| Compound | Space group | System | Method | Remark | Result | experiment |
|---|---|---|---|---|---|---|
| BaPbS2 | Pm | on the lattice of BaSnS2 | r2SCAN | without LO-TO splitting | highest phonon wavenumber at q = 0 (without LO–TO splitting) 253 1/cm | - |
| AlB2-type TiB2 | - | - | PBEsol | - | phonon contribution to the basal-plane electrical resistivity at 300 K 5.972 micro-ohm cm; 300 K lattice-scattering resistivity along c 7.513 micro-ohm cm; EPC constant λ 0.116; electron mean free path at 300 K 40.58 nm | resistivity = 7.4 μΩ cm (polycrystal, 99% dense, 298 K, four-point ac impedance), resistivity = 6.5 μΩ cm (single crystal, along c, 293 K) |
| CaCuRuSi2 | I-4m2 | - | r2SCAN | - | volume per atom 16.3 A^3/atom | - |
| rhombohedral CsIBr6 | R-3m, No. 166 | - | PBEsol | - | volume per atom 35.9 A^3/atom | - |
| trigonal BaZrSb2O8 | P-3m1, No. 164 | - | PBEsol | - | bulk modulus B 59 GPa | - |
| orthorhombic MgZn2S2Te | Imm2, No. 44 | under uniaxial strain of -1.6% in the [100] direction | DD-r2SCANH | - | computed energy gap 2.40 eV | - |
| Hf2SnSSe5 | Cm | +2% uniaxial strain along [010] | r2SCAN+D3(BJ) | - | minimum optical phonon frequency ω_min at the Γ point (imaginary modes negative) 46.49 1/cm | - |
| cubic ScAgCd2 intermetallic | Fm-3m, No. 225 | -0.8% (111) biaxial strain | TM | - | volume per atom 19.0 A^3/atom | - |
| trigonal Ga2Al4N5P | P3m1, No. 156 | - | BEEF-vdW | - | volume per atom 12.4 A^3/atom | - |
| orthorhombic HfNb2 intermetallic | Cmmm, No. 65 | using the TaNb2 cell parameters | MS1 | - | average DOS within approximately ±0.2 eV of the Fermi level 1.388 states/eV per atom | - |
| orthorhombic Au3NbSe2Te2 | Cmm2, No. 35 | - | DD-r2SCANH | - | computed smallest direct gap 1.944 eV | - |
| HfSn3O8 | P2 | - | MACE-MPA-0 (machine-learned potential) | - | energy relative to the composition-weighted average of SnO2 and HfO2 in their Pbcn forms 19.41 meV atom⁻¹ | - |
| beta′-MoO3 | P21/c | +2.25% shear strain between [010] and [001] | PBEsol | - | minimum optical phonon frequency ω_min at the Γ point (imaginary modes negative) 17.51 1/cm; direction-averaged optical dielectric constant 6.184; long-wavelength index of refraction (isotropic average) 2.487 | unstrained MoO3 (Pnma): electronic permittivity = 5.31, refractive index = 2.3 |
| tetragonal strontium palladium phosphide (SrPdP) | I4_1md, No. 109 | - | LDA | - | E_f -1.06 eV/atom | - |
| tetragonal ScZrAl intermetallic | P4/nmm, No. 129 | - | SevenNet-l3i5 (machine-learned potential) | - | minimum optical phonon frequency ω_min at the Γ point (imaginary modes negative) 68.74 1/cm | - |
| orthorhombic potassium platinum sulfide (K2PtS2) | Cmc2_1, No. 36 | at 3 GPa | DD-r2SCANH | - | computed smallest direct gap 3.490 eV | - |
| tetragonal LaY2Ga intermetallic | P4/mmm, No. 123 | - | PET-MAD-S 1.6 (machine-learned potential) | - | shear modulus (VRH average) 21.64 GPa; modulus of elasticity (Hill average) 55.75 GPa; second-order elastic constant C11 65.09 GPa; second-order elastic constant C12 25.92 GPa; second-order elastic constant C13 37.47 GPa; second-order elastic constant C33 64.38 GPa | - |
| rhombohedral BaYB2O6 | R-3, No. 148 | - | BLYP | doubtful: the average over energy may be far from the value at the Fermi level itself, and can even change the other way | average DOS within approximately ±0.2 eV of the Fermi level 0.904 states/eV per atom | - |
| orthorhombic vanadium copper sulfide (V2CuS4) | Imm2, No. 44 | at 20 GPa | r2SCAN | - | average DOS within approximately ±0.2 eV of the Fermi level 0.572 states/eV per atom | - |
| tetragonal ordered Rb2S0.5Se0.5 | P4/mmm, No. 123 | -1% (001) biaxial strain | r2SCAN | - | static dielectric constant κ 5.7 | - |
| cubic lanthanum tin phosphide (LaSn3P4) | Pm-3m, No. 221 | - | SCAN | doubtful | average DOS within approximately ±0.4 eV of the Fermi level 0.330 states/eV per atom | - |
| orthorhombic titanium silver boride (Ti2AgB2) | Cmmm, No. 65 | - | PET-OMAD-S (machine-learned potential) | - | shear modulus (VRH average) 95.89 GPa; modulus of elasticity (Hill average) 238.2 GPa; Poisson's ratio (Hill) 0.242; polycrystalline longitudinal elastic wave velocity vl 6.626 km/s; transverse sound velocity vt of the polycrystalline aggregate 3.866 km/s; Debye temperature derived from elastic moduli 563.0 K | - |
| monoclinic indium gallium selenide (InGaSe3) | Cc, No. 9 | - | r2SCAN | - | conduction-band effective mass 0.17 m₀ | - |
| tetragonal Sr2ZrO3F2 | P4/nmm, No. 129 | using the Sr2TiO3F2 cell parameters | BLYP | - | computed smallest direct gap 4.571 eV | - |
| cubic LiNbRhGa intermetallic | F-43m, No. 216 | - | PET-MAD-S 1.6+D3(BJ) (machine-learned potential) | - | polycrystalline longitudinal elastic wave velocity vl 5.558 km/s; transverse sound velocity vt of the polycrystalline aggregate 2.873 km/s; Debye temperature derived from elastic moduli 397.0 K | - |
| trigonal tungsten tantalum nitride (W5TaN6) | P3m1, No. 156 | - | rMS-RPBEl | - | E_f 0.08 eV/atom | - |
| orthorhombic SnZn3Se2Te2 | Amm2, No. 38 | - | vdW-DF3-opt1 | - | computed smallest direct gap 1.161 eV | - |
| tetragonal magnesium zinc oxide (Mg5ZnO6) | P4/mmm, No. 123 | +3% (001) biaxial strain | RS-DDH | - | computed energy gap 5.64 eV | - |
| tetragonal rhodium palladium arsenide (RhPdAs) | P4/nmm, No. 129 | - | HSE06 | - | volume per atom 15.3 A^3/atom | - |
| trigonal CaLa intermetallic | P-3m1, No. 164 | - | PBEsol | - | average DOS within approximately ±0.2 eV of the Fermi level 1.571 states/eV per atom; mean Fermi speed 2.190 10⁵ m/s; polarization-averaged intraband plasma energy 2.799 eV; free-carrier plasma energy in the ab plane 2.720 eV; intraband plasma energy for polarisation parallel to the c axis 2.949 eV; orientation-averaged ρλ product 19.19 10⁻¹⁶ Ω m² | - |
| La2CuNi2 | Immm | - | PBEsol | without LO-TO splitting | highest phonon wavenumber at q = 0 (without LO–TO splitting) 205 1/cm | - |
| trigonal Ga6N5As | P31m, No. 157 | - | PBEsol | - | bulk modulus B 155 GPa | - |